First-principles data

film of fcc Pt (100) on tetragonal Zr3Ge (100) by r2SCAN+rVV10 -> interfacial work of separation 5.53 J/m2, minimum distance across the interface d_min 2.49 Å, contact potential difference Φ(film) − Φ(substrate) 2.27 eV
cubic MgSe (100)/cubic Si (111) heterostructure, lattice match 3 by r2SCAN+rVV10 with HSE06 band edges -> hole barrier from the film into the substrate -2.11 eV, electron barrier from the substrate into the film -0.686 eV
film of α-V3S (110) on hexagonal Dy (10-10) by r2SCAN+rVV10 -> interfacial work of separation 2.69 J/m2, minimum distance across the interface d_min 2.65 Å, contact potential difference Φ(film) − Φ(substrate) 0.268 eV
A15 V3Si by DFT-r2SCAN -> heat of formation -0.5 eV per atom; vs expt.: formation enthalpy = -186 kJ/mol
film of β-YSF (0001) on hexagonal MoTe2 (0001) by r2SCAN+rVV10 -> interfacial work of separation 0.260 J/m2, minimum distance across the interface d_min 3.25 Å, dipole-induced potential shift at the interface 0.711 eV
film of CsCl-type NdZn (110) on trigonal Mg3Nb6O11 (11-20) by r2SCAN+rVV10 -> minimum distance across the interface d_min 2.22 Å, dipole-induced potential shift at the interface -0.0900 eV
Pm-3m SrHg(100) on Pnma CaH2(011) by r2SCAN+rVV10 -> minimum distance across the interface d_min 2.01 Å, dipole-induced potential shift at the interface 0.876 eV
film of tetragonal SnO2 (110) on monoclinic CuNbO3 (110) by r2SCAN+rVV10 -> interfacial work of separation 1.75 J/m2, minimum distance across the interface d_min 2.07 Å